Within DFT-r2SCAN, Ge3Si5 in Cm (+1.5% biaxial strain in the (100) plane) is found to have an atomic volume of 22.4 A^3/atom.
cubic Sm3Fe6Ga2 in Im-3m, No. 229 was studied in DFT-PBE, where its atomic volume equals 16.9 A^3/atom.
Within DFT-PBE, orthorhombic Hf2NS in Pmm2, No. 25 is found to have an atomic volume of 14.8 A^3/atom.
Within PET-OMAD-S (machine-learned potential), MgZnW2O6 in R3 is found to have an atomic volume of 10.5 A^3/atom.
orthorhombic Ag3Zn3Ge2 in Pmm2, No. 25 (+1.6% biaxial strain in the (001) plane) was studied in PET-OMAD-S (machine-learned potential), where its atomic volume equals 16.3 A^3/atom.
Within rigid-ion Morse (force field), SnSiO4 in P2 is found to have an atomic volume of 16.0 A^3/atom.
Within MACE-MPA-0 (machine-learned potential), tetragonal Sr2HfPbO6 in P4/mmm, No. 123 is found to have an atomic volume of 14.9 A^3/atom.
Within SevenNet-0 (machine-learned potential), orthorhombic MnPtNi2 in Pmm2, No. 25 (+2% biaxial strain in the (001) plane) (remark: doubtful: this method may have relaxed the cell to another structure than the given one) is found to have an atomic volume of 12.7 A^3/atom.
In experiments on unstrained CdTe (F-43m), the volume is 34.01 Å³/atom (diffraction). Within SevenNet-0 (machine-learned potential), wurtzite cadmium telluride in P63mc, No. 186 (-3% biaxial strain in the (0001) plane) is found to have an atomic volume of 35.3 A^3/atom.
Within DFT-PBEsol, Al3GaO6 in R3 is found to have an atomic volume of 8.8 A^3/atom.
Within DFT-PBEsol, tetragonal AuCu2 in I4/mmm, No. 139 is found to have an atomic volume of 13.3 A^3/atom.
Within DFT (LDA), tetragonal RhCoAl2 in P4/mmm, No. 123 is found to have an atomic volume of 12.0 A^3/atom.